1. WVO₅ [Amm2]: DFT (PBEsol) volume 12.4 Å³/atom
2. ordered In₀.₅Ga₀.₂₅Sc₀.₂₅N [Cm]: PET-OMat-S (machine-learned potential) volume 14.6 Å³/atom
3. NiCo₄Si₁₀ [R3̄m], -4.5% biaxial strain parallel to (101̄0): DFT (PBE) density of states within about 0.4 eV of the Fermi level 0.284 states/eV per atom, energy relative to the unstrained cell 53.36 meV/atom, mean in-plane stress, positive in tension -15.61 GPa
4. ordered Mg₀.₅Zn₀.₅O [R3̄m], uniaxial [0001] strain of -2.25%, laterally clamped: PBE+U+D3(BJ)-ATM energy relative to the unstrained cell 4.977 meV/atom, uniaxial stress, positive in tension -7.330 GPa
5. ordered PbSe₀.₅Te₀.₅ [R3̄m], +1% biaxial strain parallel to (0001): PBEsol0 computed band gap 1.49 eV; vs observed: unstrained PbSe0.5Te0.5 (alloy, Fm-3m): band gap 0.3 eV (300 K, optical gap)
6. InTi [P4/mmm]: DFT (LDA) density of states within about 0.2 eV of the Fermi level 0.882 states/eV per atom, mean Fermi velocity 3.429 10⁵ m/s
7. SrCsClI₂ [P4/mmm]: DFT (PBE) volume 48.4 Å³/atom
8. orthorhombic NiGe [Pnma], +2% uniaxial strain along [010], other dimensions held: DFT (LDA) density of states within about 0.2 eV of the Fermi level 0.277 states/eV per atom, energy relative to the unstrained cell 3.731 meV/atom, uniaxial stress, positive in tension 4.242 GPa
9. Si₇Ge₃Sn₄ [Imm2], +1% strain applied along the [010] axis: DFT (PBEsol) density of states within about 0.4 eV of the Fermi level 0.108 states/eV per atom, energy relative to the unstrained cell 0.721 meV/atom, uniaxial stress, positive in tension 0.909 GPa
10. H₂InTiO₄ [Pm]: DFT (PBE) formation energy -1.74 eV/atom
11. MnFe4Pt5 [P2/m]: DFT (PBE) (remark: not the ground state) computed band gap 0.00 eV
12. Mn₂SrP₂ [P3̄m1]: DFT (LDA) density of states within about 0.2 eV of the Fermi level 0.845 states/eV per atom, spin polarisation near the Fermi level -15.78 %, largest spin moment on one atom 1.210 μB
13. InBNSb [R3m]: DFT (PBEsol) density of states within about 0.2 eV of the Fermi level 0.132 states/eV per atom
14. Ru₃NbTi₂ [P4/mmm]: MACE-MPA-0 (machine-learned potential) volume 15.0 Å³/atom
15. SnZnBr₆, 2D sheet, biaxially strained in plane by +2%: PW91 electron affinity 5.29 eV
16. ordered In₀.₅Ga₀.₅Se [P6₃mc]: PBE+D3 lowest optical phonon at the zone centre (negative if imaginary) -61.26 cm⁻¹
17. Ag2Se [Cmcm], started as Pnma: SevenNet-0 (machine-learned potential) volume 24.2 Å³/atom; vs observed: Ag2Se (P212121): volume 19.86 Å³/atom (290 K, diffraction)
18. Cd3ZnSeTe3 [R3m]: PET-OMat-S (machine-learned potential) lowest optical phonon at the zone centre (negative if imaginary) 24.60 cm⁻¹
19. GeSi [Fm-3m]: GFN1-xTB (tight binding) volume 18.4 Å³/atom
20. Pt2CoPdSi8 [R-3m]: MACE-MPA-0 (machine-learned potential) (remark: without LO-TO splitting) highest zone-center phonon frequency 354 cm-1
21. Ge₂Si [Imma], under +0.75% shear between [001] and [100]: mBJ computed smallest direct gap 1.010 eV
22. GeBi₃SbTe₇ [P3m1]: HSEsol (remark: doubtful: the step to a band edge, which was taken from another method's bands, may not hold here) computed band gap 0.57 eV
23. OsTaLi₂O₆ [R3], +2.4% biaxial strain parallel to (0001): DFT (LDA) net magnetic moment 0.14 μB/atom
24. ordered Ba₀.₅Sr₀.₅Hf₀.₅Ti₀.₅O₃ [P4/nmm]: SevenNet-0 (machine-learned potential) volume 13.7 Å³/atom